DFT results

compound & space group & system & method & remark & volume per atom [A^3/atom] & observed \\
\hline
RhPd & P3m1 & - & HSEsol+SOC & - & 14 & - \\
Ni2GeO4 & Fd-3m & at 16 GPa & HSE12s & - & 9 & - \\
tetragonal In$_{2}$Al$_{3}$As$_{5}$ & I$\bar{4}$m2 & at 3 GPa & PET-MAD-S 1.6 (machine-learned potential) & - & 24 & - \\
trigonal ZrPtS$_{3}$Te & P3m1 & +1% biaxial strain in the (0001) plane & rVV10 & - & 24 & - \\
GaAlSb2 & P2/m & - & PET-OMAD-S (machine-learned potential) & - & 29 & - \\
CoPdNi4 & P3m1 & - & HISS & doubtful: the cell isn't fully relaxed & 13 & - \\
antifluorite distrontium silicide & - & +0.8% biaxial strain in the (001) plane & CHGNet 0.3.0 (machine-learned potential) & - & 37 & unstrained Sr2Si (Pnma): volume = 33.35 Å³/atom (diffraction) \\
MgCd2S3 & Immm & - & DFT (PBEsol) & - & 19 & - \\
tetragonal PbCd$_{3}$Se$_{4}$ & I$\bar{4}$2m & - & DFT (PBEsol) & - & 31 & - \\
rhombohedral La$_{2}$BiAs & R$\bar{3}$m & - & rMS-RPBEl & - & 33 & - \\
cubic Au$_{3}$TlTiS$_{4}$ & P$\bar{4}$3m & - & DFT (PBEsol) & - & 24 & - \\
cubic Co$_{3}$Si & Pm$\bar{3}$m & +1.5% biaxial strain in the (111) plane & DFT (PBEsol) & - & 10 & - \\
tetragonal Fe$_{2}$AlGe & P4/mmm & - & DFT (r2SCAN) & - & 11 & - \\
hexagonal CaRh$_{3}$SnGe & P$\bar{6}$m2 & - & rev-vdW-DF2 & - & 19 & - \\
K2NbRuO6 & P4/mmm & - & DFT (PBEsol) & doubtful & 12 & - \\
orthorhombic RbKPdBr$_{4}$ & Pmmm & at 1.5 GPa & vdW-DF2 & - & 33 & - \\